{"compound": "ScPS4", "space_group": "P-1", "system": "-0.75% isotropic strain within the (001) plane", "method": "rev-vdW-DF2", "volume [Å³/atom]": 21.4}
{"compound": "TiTaCo", "space_group": "Fmmm", "system": "+1.5% biaxial strain in the (010) plane", "method": "GGA-PBEsol", "volume [Å³/atom]": 14.8}
{"compound": "Mn6C", "space_group": "P-31m", "method": "DFT-LDA", "volume [Å³/atom]": 9.5}
{"compound": "FePbTeO6", "space_group": "P312", "method": "PET-OMat-S (machine-learned potential)", "remark": "doubtful: it relaxed to a cell whose proportions differ from the given one's by over 8%", "volume [Å³/atom]": 13.6}
{"compound": "PbCd3S4", "space_group": "Pm", "system": "+2.25% isotropic strain within the (001) plane", "method": "PET-OMat-S+D3(BJ) (machine-learned potential)", "volume [Å³/atom]": 26.9}
{"compound": "CuPbH6", "space_group": "R-3m", "method": "PET-OMat-S (machine-learned potential)", "volume [Å³/atom]": 9.4}
{"compound": "cubic perovskite SrNbO3", "space_group": "Pm-3m", "method": "GGA-PBEsol", "volume [Å³/atom]": 13.0, "measured": "SrNbO3 (Pnma): volume 13.07 Å³/atom (diffraction)"}
{"compound": "Fe8Pt6CoPd", "space_group": "P-1", "system": "at 20 GPa", "method": "r²SCAN", "volume [Å³/atom]": 12.6}
{"compound": "Cs4Ag2AsSb", "space_group": "Amm2", "method": "MACE-MPA-0+D3(BJ) (machine-learned potential)", "volume [Å³/atom]": 38.0}
{"compound": "Sc4SiGeO10", "space_group": "I-4m2", "method": "PET-OMat-S+D3(BJ) (machine-learned potential)", "volume [Å³/atom]": 12.9}
{"compound": "spinel ZnGa2O4", "space_group": "Fd-3m", "method": "CHGNet 0.3.0 (machine-learned potential)", "volume [Å³/atom]": 10.8}
{"compound": "Sr2SnS3", "space_group": "C2/m", "method": "SevenNet-l3i5 (machine-learned potential)", "volume [Å³/atom]": 27.4}
{"compound": "In5AlP3Sb3", "space_group": "P3m1", "method": "GGA-PBEsol", "volume [Å³/atom]": 28.9}
{"compound": "Sr2ZrTiO6", "space_group": "C2/m", "method": "SOGGA11", "volume [Å³/atom]": 13.3}
{"compound": "BaEuAg2Cu2Ge4", "space_group": "C222", "method": "r²SCAN", "volume [Å³/atom]": 20.4}
{"compound": "Sn2Pt2S3Se5", "space_group": "Pm", "method": "rev-vdW-DF2", "volume [Å³/atom]": 22.4}
{"compound": "Ru3Ni5", "space_group": "Cmmm", "method": "r²SCAN", "volume [Å³/atom]": 11.7}
{"compound": "Hf4Rh4Sb3As", "space_group": "P-43m", "method": "GGA-PBEsol", "volume [Å³/atom]": 19.6}
{"compound": "Ni5AgCu4Bi2", "space_group": "Cm", "method": "GGA-PBEsol", "volume [Å³/atom]": 13.5}
{"compound": "ZrW2O8", "space_group": "P-3m1", "method": "MACE-MPA-0+D3(BJ) (machine-learned potential)", "volume [Å³/atom]": 17.7, "measured": "ZrW2O8 (P213): volume 17.44 Å³/atom (diffraction)"}
{"compound": "NiPt2Cu3", "space_group": "Pmmm", "method": "GGA-PBEsol", "volume [Å³/atom]": 12.5}
{"compound": "WAlO4", "space_group": "C2/m", "system": "-1.2% isotropic strain within the (001) plane", "method": "HSE", "volume [Å³/atom]": 9.7, "measured": "unstrained WAlO4 (C2/m): volume 9.78 Å³/atom (diffraction)"}
{"compound": "Fe5Sn", "space_group": "P-3m1", "system": "-1.5% isotropic strain within the (0001) plane", "method": "PET-OMat-S (machine-learned potential)", "volume [Å³/atom]": 12.7}
{"compound": "AgAl4", "space_group": "R-3m", "method": "r2SCAN+D3(BJ)", "volume [Å³/atom]": 15.9}
{"compound": "Sr2V2O7", "space_group": "Cmcm", "method": "r²SCAN", "volume [Å³/atom]": 11.9, "measured": "Sr2V2O7 (P41): volume 14.50 Å³/atom (diffraction)"}
{"compound": "CdAlF5", "space_group": "Immm", "method": "GGA-PBEsol", "volume [Å³/atom]": 13.2}
{"compound": "LaCuAuGa2", "space_group": "I-4m2", "method": "HSE", "volume [Å³/atom]": 20.0}
{"compound": "SnReS4", "space_group": "C2/m", "method": "r2SCAN+rVV10", "volume [Å³/atom]": 21.3}
{"compound": "Cu2CrCl6", "space_group": "R3", "method": "r2SCAN+D3(BJ)", "volume [Å³/atom]": 21.1}
{"compound": "Fe2Si", "space_group": "P-62m", "system": "at 6 GPa", "method": "GGA-PBEsol", "volume [Å³/atom]": 10.6}
{"compound": "Pt6InGe", "space_group": "Fmmm", "method": "BEEF-vdW", "volume [Å³/atom]": 16.5}
{"compound": "ordered W0.75Mo0.25O3", "space_group": "I4mm", "system": "at 9 GPa", "method": "CHGNet 0.3.0 (machine-learned potential)", "volume [Å³/atom]": 13.8}